Calculated properties

Sr2WCrO6 (Fmmm); PBE+U; total magnetic moment per atom: 0.00 μB/atom
MgGdIr4 (F-43m), on the lattice of MgGdNi4; WC; total magnetic moment per atom: 1.15 μB/atom
ScCrH2 (Pmmm), +2% uniaxial strain along [001], other dimensions held; r2SCAN; total magnetic moment per atom: 0.60 μB/atom
K2Ni3Si5O14 (P-1); PBE+U; total magnetic moment per atom: 0.25 μB/atom
MnCdPI (P3m1); PBEsol; total magnetic moment per atom: 0.99 μB/atom
Ta3VSe8, 2D sheet; PBE (remark: doubtful); total magnetic moment per atom: 0.05 μB/atom
MoNi2Sn (Fm-3m), +1% biaxial strain in the (001) plane; PBEsol; total magnetic moment per atom: 0.26 μB/atom
AgNiHfO4 (Imma); PBE+U; total magnetic moment per atom: 0.14 μB/atom
Fe3CoB4 (Pm), -1.5% biaxial strain in the (001) plane; PBE; total magnetic moment per atom: 0.44 μB/atom
MoCo2 (Fd-3m); PBE; total magnetic moment per atom: 0.66 μB/atom
NaAgMnF6 (P4_2nm); r2SCAN; total magnetic moment per atom: 0.33 μB/atom
KCr3O8 (C2/m), -2% uniaxial strain along [001]; LDA; total magnetic moment per atom: 0.25 μB/atom
GeCrTe3, 2D sheet, +1.6% biaxial strain in its plane; LDA; total magnetic moment per atom: 0.60 μB/atom
Fe3SSe2 (P4/nmm), +0.8% biaxial strain in the (001) plane; LDA; total magnetic moment per atom: 0.00 μB/atom
BiFe2AlO6 (R3); r2SCAN; total magnetic moment per atom: 0.00 μB/atom
Fe2Co3Ni3 (P-4m2); PBE; total magnetic moment per atom: 1.53 μB/atom
CrMnTe2 (Pnnm), +1.5% biaxial strain in the (001) plane, other dimensions held; LDA; total magnetic moment per atom: 0.00 μB/atom
FeCo2Si (Fm-3m); LDA; total magnetic moment per atom: 1.18 μB/atom; vs experiment: saturation moment per atom 1.5 μB (L2_1 Heusler)
bcc Fe (Im-3m); r2SCAN; total magnetic moment per atom: 2.68 μB/atom; vs experiment: saturation moment per atom 2.22 μB (ground state)
CdCu5O6 (P3m1), at 8 GPa; LDA (remark: doubtful); total magnetic moment per atom: 0.00 μB/atom
TiPtSe2Te2 (P-3m1), at 1 GPa; HSE06; total magnetic moment per atom: 0.03 μB/atom
CaCu5-type YCo5; r2SCAN; total magnetic moment per atom: 1.29 μB/atom; vs experiment: saturation moment per atom 1.38 μB (average per Co atom)
Pb2FeTaO6 (Fm-3m), spins ferromagnetic; r2SCAN; total magnetic moment per atom: 0.50 μB/atom
shandite Co3Sn2S2; PBEsol; total magnetic moment per atom: 0.13 μB/atom; vs experiment: saturation moment per atom 0.1412 μB (single crystal, 50 K, saturation magnetisation from M-H loop)